We ran GW (G0W0 from LDA) on W2S3Se (space group P3m1) (remark: doubtful) and found that its calculated minimum direct band gap is 1.882 eV.

We ran HSE06@PBE on monoclinic Mg<sub>3</sub>Zn<sub>2</sub>Cd<sub>3</sub>Te<sub>8</sub> (space group Pm) and found that its calculated minimum direct band gap is 1.896 eV.

When tetragonal BSbO<sub>4</sub> (space group I-4) is calculated with HSE06, the calculated minimum direct band gap is 4.844 eV.

When rhombohedral Ag<sub>2</sub>TaNbO<sub>6</sub> (space group R3) is calculated with HSE06@PBE, the calculated minimum direct band gap is 3.740 eV.

When Sr2CaTeO6 (space group C2/m) is calculated with PBE0@PBE, the calculated minimum direct band gap is 6.121 eV.

When cubic perovskite lead metastannate is calculated with GW (G0W0 from PBE), the calculated minimum direct band gap is 3.107 eV. In the lab, PbSnO3 (Fd-3m) shows a band gap of 2.8 eV (powder, UV-vis diffuse reflectance).

We ran GW (G0W0 from PBE) on trigonal Al<sub>2</sub>SeS (space group P-3m1) and found that its calculated minimum direct band gap is 3.284 eV.

When monoclinic silver plumbite (space group C2/c) is calculated with HSE03, the calculated minimum direct band gap is 2.296 eV.